First-principles data

Formula	Symmetry	System	measured	Functional	Remark	Result
WTaO4	Cm, No. 8	point defect V_W⁰, relative to the pure elements, supercell of 36 atoms	-	HSE06+D3(BJ)	doubtful: it includes the strain energy of another functional's geometry	E_f 3.98 eV
V4CoOs3	Im-3m	-	-	LDA	-	cell volume per atom 12.7 Å3/atom
U2N2Te	P-3m1	neutral U vacancy, 30-atom cell, from the pure elements	-	HSE06	doubtful: it includes the strain energy of another functional's geometry	E_f 4.03 eV
InTeS2	R-3m	(11-20) surface, 5.7 Å film	-	HSE06	doubtful: the k-mesh, or the interpolation on it, may be too coarse	DOS within ~0.2 eV of EF 0.271 states/eV per atom
Sn2Ga3NiY3	P31m, No. 157	point defect Ga_Sn⁰, 27 atoms per supercell	-	PBEsol	-	DOS within ~0.4 eV of EF 0.463 states/eV per atom
TaZr2Ge2	P4/mbm, No. 127	(101) face, 9.9 Å slab	-	HSE06	-	WF 3.82 eV
V2MgO4	R3m, No. 160	-	V2MgO4 (tetragonally distorted spinel, I-4m2): ordered moment 0.47 μB (for V, neutron diffraction)	HSE06	-	DOS within ~0.4 eV of EF 0.000 states/eV per atom; highest spin moment of any atom 1.654 Bohr magnetons
Tl3AsSeS2	Cm	-	-	PET-OMAD-S (machine-learned potential)	doubtful: the cell and its end members may not have kept one structure	formation energy referenced to the R3m phases of Tl3AsSe3 and Tl3AsS3 -1.118 meV per atom